With hybrid DFT (HSE06), we obtain for Hg on Ga's site in β-Ga2O3 (space group C2/m) (charge 0, spin 1/2, on the Ga site with 6 O at a mean 2.00 Å, about C1 symmetry, nucleus: Ga with 4 O at 1.83 to 1.85 Å, 3.32 Å from the atom with the most spin) (remark: the isotropic part lacks core polarization) an isotropic ⁶⁹Ga hyperfine coupling a of -28.3 MHz and an axial ⁶⁹Ga hyperfine coupling b (A∥ = a + 2b) of 1.54 MHz. Calculations on Os on Zn's site in wurtzite ZnO (space group P63mc) (charge +1, spin 3/2, about Cs symmetry, nucleus: Os with 5 O at 1.96 to 2.25 Å, part of the defect and with the most spin) with r2SCAN on HSE06 geometries (remark: the ground state is unsure) yield a net spin on the atom (in its Voronoi cell) of 2.105 electrons. Calculations on the gas-phase dissociative ionization e⁻ + SiMe3(NEtMe) → SiMe3⁺ + NEtMe + 2 e⁻ with CCSD(T)//ωB97X-D3(BJ) (remark: not checked against measurements) yield a thermochemical threshold energy at 0 K of 10.36 eV. Calculations on N substituting for O complexed with Al substituting for Y (NO–AlY) in cubic Y<sub>2</sub>O<sub>3</sub> (space group Ia-3, no. 206) (charge 0, spin 1/2, on the Y site with 6 O at a mean 2.28 Å, about C1 symmetry, nucleus: O with 4 Y at 2.22 to 2.31 Å, 4.69 Å from the atom with the most spin) with DD-PBE0 on HSE06 geometries (remark: the sign means little, as η is near 1) yield a quadrupole coupling eQVzz/h of ¹⁷O of 0.86 MHz. With r2SCAN+rVV10, we obtain for polar orthorhombic (Pca21) HfO<sub>2</sub> with Mg on 6.25% of the cation sites and Mo on 6.25% of the cation sites (all stresses relaxed to zero, one SQS model Hf<sub>28</sub>Mg<sub>2</sub>Mo<sub>2</sub>O<sub>64</sub>, homogeneous (not domain-wall) switching with polar and spacer layers swapped) (remark: not checked against measurements; another path to the same state is lower) a switching barrier of 66.7 meV per formula unit. With RPBE, we obtain for NiGe (space group Pnma, no. 62) (MnP-type, b < a < c) a lattice constant a of 5.435 Å, a lattice constant b of 3.527 Å and a lattice constant c of 5.887 Å. When it is measured, a = 5.4, b = 3.45, c = 5.85 Å (powder, X-ray diffraction, on the paper's own axes). Calculations on the reaction CH2CH(CH3)2* → H* + CH2C(CH3)2(g) (β-hydride elimination; the group's β H atom goes to the Ge atom that bore the alkyl) at the two atoms of one dimer (Ge-CH2CH(CH3)2 and Ge-H) on otherwise H-covered Ge(001)-2×1 (2.56 nm² cell) with RPBE//r2SCAN+rVV10 (remark: not checked against measurements) yield an activation barrier of 2.70 eV and a reverse barrier (from the adsorbed products) of 1.97 eV. Calculations on an O atom (neighbours Ga at 1.86 Å (which has 4 O), Ga at 1.87 Å (4 O), Ga at 1.89 Å (4 O)) in amorphous ternary oxide containing indium and gallium in a mole ratio of 1 to 5 (melt-quench model no. 5, without defects, 1 eV smearing, energy calibration from the experimental ZnO peak position) with r2SCAN with a full core hole (remark: such values missed their lab check; a learned potential made the glass) yield an onset of the O K-edge absorption (where the cross-section reaches 0.25 Mb) of 533.20 eV, a centroid of the O K-edge absorption (over 528 to 548 eV) of 539.01 eV, a peak energy of the O K-edge absorption (1st of 4 peaks) of 534.6 eV, a peak energy of the O K-edge absorption (2nd of 4 peaks) of 537.3 eV, a peak energy of the O K-edge absorption (3rd of 4 peaks) of 540.1 eV and a peak energy of the O K-edge absorption (4th of 4 peaks) of 546.5 eV. Calculations on the reaction CHCC* → CHC* + C* on Al-terminated NiAl(100) with r2SCAN+rVV10//rev-vdW-DF2 (remark: not checked against measurements) yield a reaction energy (each species adsorbed separately) of -0.17 eV. Calculations on the gas-phase dissociative ionization e⁻ + Mg(SiMe3)2 → Mg(SiMe3) + SiMe3⁺ + 2 e⁻ with r2SCAN-D4//ωB97X-D3(BJ) (remark: not checked against measurements) yield a thermochemical threshold energy at 0 K of 8.35 eV. With rev-vdW-DF2, we obtain for the reaction dmap* + HI* → Hdmap* + I* on Cu(111) (Hdmap: 1-dimethylamino-2-propanol, dmap: 1-dimethylamino-2-propoxide) (remark: a lower path, on which other bonds change too, may exist) a I-H distance in the transition state (breaking bond) of 1.65 Å, a O-H distance in the transition state (forming bond) of 2.92 Å, a magnitude of the transition state's imaginary frequency (rigid slab) of 142 cm-1, a net Bader charge on the adsorbate in the transition state of -0.50 e and a zero-point correction to the forward barrier of -0.03 eV. Calculations on the reaction SiH<sub>3</sub>CH<sub>3</sub>* → CH<sub>3</sub>* + SiH<sub>3</sub>* on Si-terminated NbSi<sub>2</sub>(10-12) precovered with 3.9 N(CH<sub>3</sub>)<sub>2</sub> per nm² (surface cell area 1.53 nm²) with rev-vdW-DF2 (remark: not checked against measurements; an adsorbed state may be short-lived) yield a reaction energy (each species adsorbed separately) of -0.13 eV. Calculations on Ca substituting for Si (CaSi) in Ni<sub>3</sub>Si (space group Pm-3m, no. 221) (chemical potentials bounded by the elemental phases or spontaneous vacancy formation, competing compounds not considered) with DFT (r2SCAN) (remark: not checked against measurements) yield a solution energy (Ni-rich, Ca from bulk Ca) of 1.63 eV and a solution energy (Si-rich, Ca from bulk Ca) of 3.37 eV. With DFT (r2SCAN), we obtain for an O atom (bonded to 1 In and 2 Zn; 3.68 Å from the defect) at interstitial H (charge -1; as a hydroxyl; nearest metals In at 2.4 Å, In at 2.5 Å, In at 2.6 Å, Zn at 2.6 Å and In at 2.9 Å) in amorphous ternary oxide containing indium and zinc in a mole ratio of 2 to 1 (remark: such values missed their lab check; a learned potential made the glass; the structure isn't a minimum in HSE06; it may ionize in a larger cell; metals trap two of the electrons, and in HSE06 such forms are almost never as stable as charge +1; includes a lasting rearrangement of the glass) a quadrupole coupling C_Q of ¹⁷O of 5.67 MHz and a field-gradient asymmetry η of 0.37. With PBEsol ΔSCF on HSE06 geometries, we obtain for a Si atom (bonded to 4 N at 1.69 to 1.81 Å; 1.7 Å from the defect's centre; 3.0 Å into the amorphous Si3N4 from the interface at the N face (000-1) of GaN) at an N vacancy (charge +3; 4.0 Å into the amorphous Si3N4 from the interface at the N face (000-1) of GaN) in a stack of GaN with Si<sub>3</sub>N<sub>4</sub> films on its polar faces (remark: atoms' shifts narrowly missed their lab check; one small model of the interface; the frozen core made Si's shifts 12% too large in test molecules) a core-level Si 2p binding-energy shift (relative to the mean line inside the amorphous Si3N4 without the defect) of 1.00 eV, an initial-state part of the Si 2p shift (relative to the mean line inside the amorphous Si3N4 without the defect) of 1.04 eV and a final-state (screening) part of the Si 2p shift (relative to the mean line inside the amorphous Si3N4 without the defect) of -0.04 eV. Calculations on an O vacancy near the interface of orthorhombic HfO<sub>2</sub>(100) on amorphous SiO<sub>2</sub> (4.5 Å on the HfO<sub>2</sub> (orthorhombic) side of interface 1, site bonded to 3 hafnium atoms) with hybrid DFT (HSE06) (remark: one site in one model; this method missed its lab check) yield an isotropic Hf-177 hyperfine coupling of the atom with the most spin (charge state -1) of -18.6 MHz.